{"formula": "GaTa4C4", "sg": "I4/m", "xc": "DFT (PBEsol)", "mass per unit volume [g/cm3]": 12.89, "energy relative to competing phases [meV atom⁻¹]": 330, "Fermi-level density of states [per eV per atom]": 0.41}
{"formula": "copper indium ditelluride (CuInTe2)", "sg": "I-42d", "xc": "r2SCAN meta-GGA", "compression modulus [GPa]": 49, "lab value": "bulk modulus = 36 GPa (chalcopyrite)"}
{"formula": "cuprous thiocyanate (CuSCN)", "sg": "P63mc", "xc": "HSE06 hybrid DFT", "V/N [Å³ per atom]": 18, "lab value": "CuSCN (Pbca): volume = 16.53 Å³/atom (diffraction)"}
{"formula": "ScTbSe2", "sg": "Fd-3m", "xc": "r2SCAN meta-GGA", "mass per unit volume [g/cm3]": 6.79, "energy relative to competing phases [meV atom⁻¹]": 26, "Fermi-level density of states [per eV per atom]": 0.57}
{"formula": "Re2Mg2Te5", "sg": "R-3", "xc": "r2SCAN meta-GGA", "magnetic moment [μ_B/atom]": 0.0}
{"formula": "B12O15N2", "sg": "R32", "xc": "r²SCAN, Reuss's bound at 300 K", "Reuss bulk modulus KR at 300 K (r2SCAN) [GPa]": 8.2}
{"formula": "Si3B4O12", "sg": "P1", "xc": "r²SCAN+rVV10", "shear modulus μ [GPa]": 18.5, "Young's modulus (Y) [GPa]": 44}
{"formula": "PbRa3O", "sg": "P63/mmc", "case": "temperature: 300", "xc": "a constant relaxation time in r²SCAN with spin-orbit coupling", "S (undoped, T = 300 K) [μV/K]": 73}
{"formula": "HfMgCu2O4", "sg": "P2/m", "case": "temperature: 300", "xc": "r2SCAN meta-GGA", "phonon thermal conductivity along the c axis at 300 K from r2SCAN Boltzmann transport calculations [W/m-K]": 8.17, "phonon thermal conductivity divided by linear expansion coefficient at 300 K from r2SCAN [MW/m]": 1.64}
{"formula": "HfWRe2N6", "sg": "Cmcm", "xc": "r2SCAN meta-GGA", "enthalpy of formation [eV per atom]": -0.8}
{"formula": "Bi3PbIn3Ni7Zr6Th", "sg": "R3", "case": "temperature: 900, bands: hse06, carriers: electrons, doping: 19", "xc": "phonons at Γ and the response to a field (r²SCAN+rVV10)", "AMSET input static dielectric constant ε0": 28.2, "effective polar optical phonon energy [meV]": 28}
{"formula": "MgZnSiO4", "sg": "R3", "case": "(21-31) surface", "xc": "r2SCAN meta-GGA", "surface formation energy [J/m2]": 1.2}
{"formula": "MoCr3O6", "sg": "R3", "xc": "r2SCAN meta-GGA", "V/N [Å³ per atom]": 10}
{"formula": "BiSbTe3", "sg": "P21/m", "case": "temperature: 600, bands: hse06, carriers: holes, doping: 19", "xc": "r²SCAN's bands fitted to HSE06's (with spin-orbit coupling)", "HSE06+SOC band gap of the bands used [eV]": 0.14}
{"formula": "Rh3GaO6", "sg": "Pc", "xc": "r2SCAN meta-GGA", "energy relative to competing phases [meV atom⁻¹]": 26}
{"formula": "Ge2Te3", "sg": "R-3", "case": "temperature: 300", "xc": "Boltzmann equation in PET-MAD, on a structure that the potential relaxed and DFT didn't", "mean LTC at 300 K (phonon Boltzmann equation, machine-learned force field) [W/m-K]": 0.96, "largest eigenvalue of the κl tensor at 300 K (MLIP + BTE) [W/m-K]": 1.29, "smallest eigenvalue of κ_lat (ML potential, phonon BTE, T = 300 K) [W/m-K]": 0.30, "κL anisotropy (max/min) at 300 K from the phonon BTE with an ML potential": 4.24, "Tr(κL)/3 of the isotope-pure crystal at 300 K from the phonon Boltzmann equation with an ML interatomic potential [W/m-K]": 0.98, "avg. phonon linewidth/frequency (300 K, BTE, ML potential) [%]": 1.79}